Calculated properties

hexagonal tungsten tetraboride (WB4) (P63/mmc) by revTPSS -> isotropic shear modulus 221 GPa, isotropic Young's modulus 536 GPa, isotropic transverse contraction ratio 0.213, elastic stiffness c11 580 GPa, elastic stiffness c12 135 GPa, elastic stiffness c13 108 GPa
half-Heusler HfCoSb (F-43m) by HSE06+D3 -> isotropic shear modulus 106 GPa, isotropic Young's modulus 264 GPa, isotropic transverse contraction ratio 0.248, elastic stiffness c11 346 GPa, elastic stiffness c12 88.7 GPa, elastic stiffness c13 88.7 GPa [lab value: Young's modulus 192 GPa (sound velocities)]
monoclinic Ni3Sn4 (C2/m) by RPBE -> isotropic shear modulus 44.0 GPa, isotropic Young's modulus 113 GPa, isotropic transverse contraction ratio 0.290, elastic stiffness c11 160 GPa, elastic stiffness c12 57.9 GPa, elastic stiffness c13 54.7 GPa [lab value: shear modulus 50 GPa (293 K, from Young's modulus and Poisson's ratio measured in compression), Young's modulus 118.4 GPa (polycrystal, ultrasonic pulse-echo), Poisson's ratio 0.33 (298 K)]
hcp Re (P63/mmc) by revPBE+D3 -> isotropic shear modulus 194 GPa, isotropic Young's modulus 500 GPa, isotropic transverse contraction ratio 0.287, elastic stiffness c11 663 GPa, elastic stiffness c12 289 GPa, elastic stiffness c13 223 GPa [lab value: shear modulus 180 GPa (polycrystal), Young's modulus 482.7 GPa, Poisson's ratio 0.296 (polycrystal, 293 K), C11 618.2 GPa (hexagonal, single crystal, 298 K), C12 275.3 GPa (hexagonal, single crystal, 298 K), C13 195.9 GPa (hexagonal, single crystal, 293 K, ultrasonic)]
rock-salt YSb (Fm-3m) by revPBE+D3 -> isotropic shear modulus 39.1 GPa, isotropic Young's modulus 98.1 GPa, isotropic transverse contraction ratio 0.254, elastic stiffness c11 175 GPa, elastic stiffness c12 12.2 GPa, elastic stiffness c13 12.2 GPa
cubic barium difluoride (Fm-3m) by r2SCAN0 -> isotropic shear modulus 26.8 GPa, isotropic Young's modulus 70.4 GPa, isotropic transverse contraction ratio 0.313, elastic stiffness c11 97.1 GPa, elastic stiffness c12 45.8 GPa, elastic stiffness c13 45.8 GPa [lab value: shear modulus 25.2 GPa (295 K, Hill average of single-crystal elastic constants), Young's modulus 65.8 GPa, Poisson's ratio 0.31 (cubic, polycrystal, 293 K), C11 92 GPa (298 K, adiabatic), C12 41.57 GPa (single crystal, 298 K)]
alpha-CsCl (Pm-3m) by r2SCANh -> isotropic shear modulus 10.9 GPa, isotropic Young's modulus 27.3 GPa, isotropic transverse contraction ratio 0.254, elastic stiffness c11 37.4 GPa, elastic stiffness c12 9.0 GPa, elastic stiffness c13 9.0 GPa [lab value: shear modulus 9.91 GPa (CsCl type, 293 K, Hill average from single-crystal constants, ultrasonic pulse), Young's modulus 25 GPa, Poisson's ratio 0.266 (CsCl type, 298 K, Hill average from single-crystal constants, ultrasonic pulse), C11 36.6 GPa (cubic, single crystal, 298 K), C12 8.82 GPa (CsCl type, single crystal, 298 K)]
B1 potassium fluoride by BLYP -> isotropic shear modulus 16.7 GPa, isotropic Young's modulus 41.9 GPa, isotropic transverse contraction ratio 0.252, elastic stiffness c11 56.8 GPa, elastic stiffness c12 13.9 GPa, elastic stiffness c13 13.9 GPa [lab value: shear modulus 16 GPa, Young's modulus 41 GPa, Poisson's ratio 0.27 (rock salt, 298 K, Hill average of single-crystal constants, ultrasonic pulse), C11 64.9 GPa (cubic, single crystal, 295 K), C12 15.2 GPa (single crystal, 300 K)]
tetragonal barium molybdate(VI) by LDA -> isotropic shear modulus 26.6 GPa, isotropic Young's modulus 71.1 GPa, isotropic transverse contraction ratio 0.336, elastic stiffness c11 109 GPa, elastic stiffness c12 70.5 GPa, elastic stiffness c13 52.5 GPa
dhcp La (P63/mmc) by optB88-vdW -> isotropic shear modulus 16.6 GPa, isotropic Young's modulus 41.5 GPa, isotropic transverse contraction ratio 0.249, elastic stiffness c11 51.8 GPa, elastic stiffness c12 20.0 GPa, elastic stiffness c13 12.0 GPa [lab value: shear modulus 14.9 GPa (dhcp), Young's modulus 37.9 GPa, Poisson's ratio 0.288 (A3 (hexagonal))]
perovskite potassium tantalum oxide by PBEsol -> isotropic shear modulus 129 GPa, isotropic Young's modulus 319 GPa, isotropic transverse contraction ratio 0.238, elastic stiffness c11 454 GPa, elastic stiffness c12 77.6 GPa, elastic stiffness c13 77.6 GPa [lab value: shear modulus 124 GPa, Young's modulus 316 GPa, Poisson's ratio 0.27, C11 393.6 GPa, C12 102.7 GPa (cubic perovskite, single crystal, Brillouin scattering)]
rhombohedral manganese bismuth telluride (Bi2MnTe4) (R-3m) by PBE0 -> isotropic shear modulus 11.7 GPa, isotropic Young's modulus 28.6 GPa, isotropic transverse contraction ratio 0.220, elastic stiffness c11 62.6 GPa, elastic stiffness c12 19.2 GPa, elastic stiffness c13 6.6 GPa
antifluorite Mg2Sn (Fm-3m) by vdW-DF2 -> isotropic shear modulus 22.7 GPa, isotropic Young's modulus 55.5 GPa, isotropic transverse contraction ratio 0.221, elastic stiffness c11 57.3 GPa, elastic stiffness c12 21.2 GPa, elastic stiffness c13 21.2 GPa [lab value: shear modulus 34.2 GPa (Voigt average from measured stiffnesses), C11 82 GPa, C12 20.8 GPa]
orthorhombic barium manganese tetrafluoride (BaMnF4) (Cmc21) by revPBE -> isotropic shear modulus 17.9 GPa, isotropic Young's modulus 47.7 GPa, isotropic transverse contraction ratio 0.331, elastic stiffness c11 101 GPa, elastic stiffness c12 30.2 GPa, elastic stiffness c13 48.0 GPa
MgAgAs-type hafnium nickel stannide by LAK -> isotropic shear modulus 80.4 GPa, isotropic Young's modulus 198 GPa, isotropic transverse contraction ratio 0.230, elastic stiffness c11 245 GPa, elastic stiffness c12 60.9 GPa, elastic stiffness c13 60.9 GPa [lab value: shear modulus 65.9 GPa (half-Heusler, isotropic polycrystal, printed as c44, RUS), Young's modulus 161.1 GPa (half-Heusler, polycrystal, hot-pressed, RUS), Poisson's ratio 0.223 (half-Heusler, polycrystal, RUS)]
AuGa2 (Fm-3m) by MS2 -> isotropic shear modulus 20.1 GPa, isotropic Young's modulus 56.0 GPa, isotropic transverse contraction ratio 0.396, elastic stiffness c11 107 GPa, elastic stiffness c12 80.6 GPa, elastic stiffness c13 80.6 GPa
scheelite-type barium tungsten oxide (I41/a) by PBE0 -> isotropic shear modulus 25.9 GPa, isotropic Young's modulus 67.9 GPa, isotropic transverse contraction ratio 0.310, elastic stiffness c11 95.5 GPa, elastic stiffness c12 51.4 GPa, elastic stiffness c13 41.0 GPa
Ti3SiC2 (P63/mmc) by PBE -> isotropic shear modulus 140 GPa, isotropic Young's modulus 334 GPa, isotropic transverse contraction ratio 0.198, elastic stiffness c11 364 GPa, elastic stiffness c12 89.6 GPa, elastic stiffness c13 101 GPa [lab value: shear modulus 133 GPa, Young's modulus 325 GPa, Poisson's ratio 0.192]
pyrite iron disulphide by HSE06+D3 -> isotropic shear modulus 154 GPa, isotropic Young's modulus 344 GPa, isotropic transverse contraction ratio 0.118, elastic stiffness c11 417 GPa, elastic stiffness c12 16.8 GPa, elastic stiffness c13 16.8 GPa [lab value: shear modulus 132.5 GPa (pyrite, isotropic polycrystalline average), Young's modulus 286.8 GPa (pyrite, 298 K, average value), Poisson's ratio 0.16 (pyrite, isotropic mean value for mineral), C11 381.8 GPa (cubic, single crystal), C12 31 GPa (pyrite, single crystal, 298 K)]
rutile magnesium difluoride by r2SCANh -> isotropic shear modulus 55.8 GPa, isotropic Young's modulus 143 GPa, isotropic transverse contraction ratio 0.278, elastic stiffness c11 146 GPa, elastic stiffness c12 97.8 GPa, elastic stiffness c13 66.6 GPa [lab value: shear modulus 53.9 GPa, Young's modulus 117 GPa (tetragonal, ceramic), Poisson's ratio 0.27, C11 140.8 GPa (single crystal, 300 K), C12 88 GPa (single crystal), C13 61.5 GPa (tetragonal, single crystal, 298 K)]
zinc-blende indium(III) phosphide by PBEsol -> isotropic shear modulus 32.2 GPa, isotropic Young's modulus 83.3 GPa, isotropic transverse contraction ratio 0.292, elastic stiffness c11 94.6 GPa, elastic stiffness c12 52.9 GPa, elastic stiffness c13 52.9 GPa [lab value: shear modulus 36.5 GPa (zincblende, isotropic polycrystal average), Young's modulus 86 GPa, Poisson's ratio 0.292 (isotropic average of measured elastic constants), C11 101.1 GPa (zincblende, 300 K), C12 57.6 GPa (single crystal, 298 K)]
orthorhombic lithium metagermanate (Li2GeO3) (Cmc21) by vdW-DF3-opt2 -> isotropic shear modulus 42.5 GPa, isotropic Young's modulus 107 GPa, isotropic transverse contraction ratio 0.258, elastic stiffness c11 130 GPa, elastic stiffness c12 46.9 GPa, elastic stiffness c13 47.5 GPa
monoclinic potassium lead chloride (KPb2Cl5) (P21/c) by LDA -> isotropic shear modulus 13.6 GPa, isotropic Young's modulus 35.8 GPa, isotropic transverse contraction ratio 0.316, elastic stiffness c11 53.7 GPa, elastic stiffness c12 28.1 GPa, elastic stiffness c13 26.9 GPa [lab value: shear modulus 11 GPa (G44, approximate), Young's modulus 27 GPa (E3, approximate)]
EuTiO3 (Pm-3m) by AM05 -> isotropic shear modulus 106 GPa, isotropic Young's modulus 268 GPa, isotropic transverse contraction ratio 0.265, elastic stiffness c11 358 GPa, elastic stiffness c12 106 GPa, elastic stiffness c13 106 GPa [lab value: Young's modulus 280 GPa (from the resonant ultrasound elastic moduli of Li et al.), C11 307.2 GPa (cubic perovskite, single crystal, 288 K, resonant ultrasound spectroscopy), C12 107.1 GPa (at 288 K, by resonant ultrasound spectroscopy, on a single crystal)]